La₂SnTe in #63 by DFT-r2SCAN -> shear modulus 28 GPa, Young's modulus 73 GPa
MgGa2O4 in P21/c, (100) surface by DFT-r2SCAN -> ionization energy 6.0 eV
Bi₄Ir₆O₁₉ in #197 by DFT-r2SCAN -> shear modulus 51 GPa, Young's modulus 134 GPa
Mo3Zn2N in P4132, (210) surface by r2SCAN+rVV10 -> surface energy 2.7 J/m2
Pd₅Te₆ in #12 by r2SCAN+rVV10 -> net moment 0.0 μB/atom
SrMg2N2 in P-3m1 by DD-RSH-CAM with spin-orbit coupling -> computed excess of the least direct gap over the band gap by DD-RSH-CAM 0.00 eV
Mg2CdS3 in Cc by r2SCAN+rVV10 -> computed band gap 3.1 eV
MgNSc₂ in #194, (101̄1) surface by DFT-r2SCAN -> surface energy 1.3 J/m2
Sc3B4 in R-3m by r2SCAN+rVV10 -> net moment 0.0 μB/atom
Ho₂O₂S in #164 by DFT-HSE06 (remark: 4f levels left out) -> computed least direct gap 4.32 eV
Mg2HfZr2 in R-3m by DFT-r2SCAN -> volume 23 Å³/atom
FeNi₄ in #65 by DFT-r2SCAN -> net moment 1.2 μB/atom; vs experiment: Fe0.2Ni0.8 (alloy, Fm-3m): saturation moment per atom 1.04 μB
As₄BeCdSn₂ in #82 by r2SCAN+rVV10 -> energy of formation -0.2 eV/atom
geikielite (MgTiO3) in R-3 by DFT-r2SCAN -> bulk modulus 179 GPa; vs experiment: bulk modulus 161 GPa (single crystal, high-pressure single-crystal X-ray diffraction)
As₂OY₄ in #139 by r2SCAN+rVV10 -> energy of formation -1.7 eV/atom
Ag₂HgSSe₃Sn in #1, (001) surface by r2SCAN+rVV10 (remark: may be polar) -> surface energy 0.4 J/m2